Within MACE-MPA-0 (machine-learned potential), Li4CuCl5 (R3m) is found to have a formation enthalpy of -1.64 eV atom⁻¹.

Within HSE, HfAuSi2 (P4/nmm) is found to have a formation enthalpy of -0.33 eV atom⁻¹.

Within MACE-MPA-0 (machine-learned potential), TaZnCd2In3 (C2/m) is found to have a formation enthalpy of 0.11 eV atom⁻¹.

NiCu2Sn4 (C2/m) was studied in DFT-LDA (remark: doubtful: it includes the strain energy of another functional's geometry), where its formation enthalpy equals -0.11 eV atom⁻¹.

Within MACE-MPA-0 (machine-learned potential), Ca2C3 (Pnnm) is found to have a formation enthalpy of -0.12 eV atom⁻¹.

Sr2ZrTiO6 (Fm-3m) was studied in MACE-MPA-0 (machine-learned potential), where its formation enthalpy equals -3.32 eV atom⁻¹.

Within HSE, AsSeF (P6_3mc) is found to have a formation enthalpy of -0.86 eV atom⁻¹.

Within GGA-PBEsol, La9Ni2Sn3 (P-3m1) is found to have a formation enthalpy of -0.43 eV atom⁻¹.

Rb2AgHoF6 (P4/mmm) was studied in GGA-PBEsol, where its formation enthalpy equals -2.86 eV atom⁻¹.

Within rev-vdW-DF2, SnPtS4 (C2/m) is found to have a formation enthalpy of -0.52 eV atom⁻¹.

Within r²SCAN, Cs2TeO3 (P321) is found to have a formation enthalpy of -1.66 eV atom⁻¹.

Within r²SCAN, MgZrCoRh (P-42m) is found to have a formation enthalpy of -0.41 eV atom⁻¹.

TiFe2AlO6 (P4/mmm) was studied in GGA-PBEsol (remark: doubtful), where its formation enthalpy equals -1.23 eV atom⁻¹.

Within PET-OMat-S (machine-learned potential), FeRu6Sb (P4/mmm) is found to have a formation enthalpy of 0.20 eV atom⁻¹.

RbBaRhF6 (F-43m) was studied in PET-MAD-S 1.6 (machine-learned potential), where its formation enthalpy equals -2.98 eV atom⁻¹.

Within rVV10, C6H9N3S2 (P21) is found to have a formation enthalpy of -0.11 eV atom⁻¹.

Within rVV10, Sc2Mo2BC2 (P1) (remark: doubtful: it includes the strain energy of another functional's geometry) is found to have a formation enthalpy of -0.35 eV atom⁻¹.

Within MACE-MPA-0 (machine-learned potential), Ti4ReCo (Cmmm) is found to have a formation enthalpy of -0.28 eV atom⁻¹.

Within r²SCAN, HfMnCoRh (F-43m) is found to have a formation enthalpy of -0.59 eV atom⁻¹.

Within HSE, Ba2PdS (Imma) is found to have a formation enthalpy of -1.40 eV atom⁻¹.

Ti5Ir6Cu (Immm) was studied in r²SCAN+rVV10, where its formation enthalpy equals -0.84 eV atom⁻¹.

Measurements on HfPd (Cmcm) find a formation enthalpy of -134.8 kJ/mol, or -0.6986 eV/atom (high-temperature mixing calorimetry at 1400 K). HfPd (P4/nmm) was studied in rev-vdW-DF2, where its formation enthalpy equals -0.64 eV atom⁻¹.

Within DFT-LDA, TaMo3 (Immm) (remark: doubtful: it includes the strain energy of another functional's geometry) is found to have a formation enthalpy of -0.11 eV atom⁻¹.

Within PET-OMat-S (machine-learned potential), Sr3SiH2 (Cmcm) is found to have a formation enthalpy of -0.41 eV atom⁻¹.

As2Te5 (C2/m) was studied in r²SCAN+D3(BJ), where its formation enthalpy equals 0.05 eV atom⁻¹.

KAlHf2O6 (Amm2) was studied in r²SCAN+rVV10 (remark: doubtful: it includes the strain energy of another functional's geometry), where its formation enthalpy equals -3.18 eV atom⁻¹.

Within r²SCAN, CdTeO4 (Pmn21) (remark: doubtful: it includes the strain energy of another functional's geometry) is found to have a formation enthalpy of -1.05 eV atom⁻¹.

Within RPA@r²SCAN, La2SnCl2 (R-3m) is found to have a formation enthalpy of -1.73 eV atom⁻¹.

Within BEEF-vdW, GaAl4N2P3 (R3m) is found to have a formation enthalpy of -0.53 eV atom⁻¹.

Ti2VNi3 (R-3m) was studied in HSE (remark: doubtful: it includes the strain energy of another functional's geometry), where its formation enthalpy equals -0.18 eV atom⁻¹.

RuPtAl2 (P4/mmm) was studied in LAK, where its formation enthalpy equals -1.03 eV atom⁻¹.

Within RPA@r²SCAN, NbCu (P4/nmm) is found to have a formation enthalpy of 0.14 eV atom⁻¹.